Computed values

GaSiSe3 (space group P-31m, #162) | r²SCAN+rVV10 | atomic volume: 23.1 Å3/atom
InSb2Se4Br (space group C2/m, #12) | r²SCAN+rVV10 | atomic volume: 27.7 Å3/atom; vs experimental value: volume 27.35 Å³/atom (293 K, diffraction)
GexCd1−xSe (x = 0.625) (space group Pnma, #62), chemically disordered alloy | r²SCAN+rVV10 (remark: The cell didn't keep the structure that is given, since its atoms moved up to 3.0 Å from their sites and it was strained by 4%, so its values are those of a distorted form) | atomic volume: 25.1 Å3/atom
Zr3O3N2 (space group Cm) | r²SCAN | atomic volume: 14.3 Å3/atom
hexagonal CaAl2O4 | r²SCAN | atomic volume: 12.8 Å3/atom; vs experimental value: CaAl2O4 (P21/c): volume 12.76 Å³/atom (diffraction)
CuIn3P2Te2 (space group P-4m2, #115) | r²SCAN+rVV10 | atomic volume: 27.6 Å3/atom
Tl2PtI4Br2 (space group C2/m, #12) | r²SCAN+rVV10 | atomic volume: 33.7 Å3/atom
Cu6MgO8 (space group Fm-3m) | r²SCAN | atomic volume: 12.2 Å3/atom
LaCuOSe (space group P4/nmm) | r²SCAN | atomic volume: 18.1 Å3/atom; vs experimental value: volume 18.19 Å³/atom (diffraction)
(GaxDy1−x)2O3 (x = 0.979) (space group C2/m, #12), chemically disordered alloy | r²SCAN | atomic volume: 10.6 Å3/atom
BaZr0.5Si0.5(PO4)2 (space group C2/m, #12), chemically disordered alloy | r²SCAN | atomic volume: 13.8 Å3/atom
Sr2IrCu (space group R3m, #160) | r²SCAN+rVV10 | atomic volume: 30.5 Å3/atom
NbNiTe2 (space group P21/c) | r²SCAN+rVV10 | atomic volume: 22.8 Å3/atom
BaSn0.5Zr0.5(PO4)2 (space group C2/m, #12), chemically disordered alloy | r²SCAN | atomic volume: 14.6 Å3/atom
Cu2ZrS3 (space group P21/m) | r²SCAN+rVV10 | atomic volume: 19.2 Å3/atom
TaIrS4 (space group Pmn21) | r²SCAN+rVV10 | atomic volume: 19.3 Å3/atom
(InxSc1−x)2O3 (x = 0.104) (space group Ia-3, #206), chemically disordered alloy | r²SCAN | atomic volume: 12.0 Å3/atom
CaSr3IrO6 (space group R-3c, #167), chemically disordered alloy | r²SCAN | atomic volume: 14.3 Å3/atom
Ba2CuZn (space group P63/mmc, #194) | r²SCAN+rVV10 | atomic volume: 36.9 Å3/atom
GdVxTi1−xO3 (x = 0.25) (space group Pnma, #62), chemically disordered alloy | r²SCAN+U | atomic volume: 11.8 Å3/atom
CuAlxB1−xSe2 (x = 0.893) (space group I-42d, #122), chemically disordered alloy | r²SCAN | atomic volume: 21.1 Å3/atom
Zn2SiO4-III (space group Pnma) | r²SCAN | atomic volume: 12.4 Å3/atom; vs experimental value: Zn2SiO4 (R-3): volume 12.42 Å³/atom (diffraction)
ZnIn2Se3Te (space group I-4), random alloy | r²SCAN+rVV10 | atomic volume: 28.5 Å3/atom
CsTbP4O12 (space group P21, #4) | r²SCAN | atomic volume: 15.2 Å3/atom; vs experimental value: volume 15.16 Å³/atom (diffraction)
V1.875Mn0.125O5 (space group Pmmn), random alloy | r²SCAN+rVV10 | atomic volume: 12.3 Å3/atom
Gd2SnI2 (space group P-3m1, #164) | r²SCAN+rVV10 | atomic volume: 36.0 Å3/atom
α-GeS | r²SCAN+rVV10 | atomic volume: 21.1 Å3/atom; vs experimental value: volume 20.48 Å³/atom (diffraction)
InxRh1−xN (x = 0.875) (space group P63mc, #186), chemically disordered alloy | r²SCAN | atomic volume: 15.3 Å3/atom
Ti3Sn (space group Cmcm, #63) | r²SCAN | atomic volume: 18.0 Å3/atom
La4Ir2Te (space group R-3m, #166) | r²SCAN+rVV10 | atomic volume: 31.3 Å3/atom
Y2Cu2O5 (space group Pna21, #33) | r²SCAN | atomic volume: 13.1 Å3/atom; vs experimental value: volume 13.07 Å³/atom (diffraction)
Ta5Si0.75Ge2.25 (space group I4/mcm, #140), chemically disordered alloy | r²SCAN | atomic volume: 16.3 Å3/atom